| compound | symmetry | system | lab value | method | calculated E_g [eV] |
|---|---|---|---|---|---|
| monoclinic Sc₆Sn₂SiTe₃ | C2/m | at 1.5 gigapascals | - | vdW-DF3-opt2 | 0.00 |
| trigonal AuGeP | P3m1 | - | - | r2SCAN meta-GGA | 0.00 |
| wurtzite GaP | P6₃mc | (112̄0) in-plane biaxial strain of +3% | GaP (P63mc): band gap 2.19 eV (nanostructure, film, 10 K, photoluminescence excitation) | B3LYP | 2.34 |
| monoclinic K₃Ag₂AuF₆ | C2/m | - | - | GGA-PBEsol | 2.57 |
| V2W | P-3m1 | - | - | HISS | 0.00 |
| cubic HfNb₂O₇ | Pa3̄ | at 2 gigapascals | - | GGA-PBEsol | 3.82 |
| ScGe | Cmcm | +1.5% shear strain between [001] and [100] | - | GGA-PBEsol | 0.00 |
| Cu2Co2PtNi | P4/mmm | +1% biaxial strain in the (001) plane | - | HSE06 hybrid DFT | 0.00 |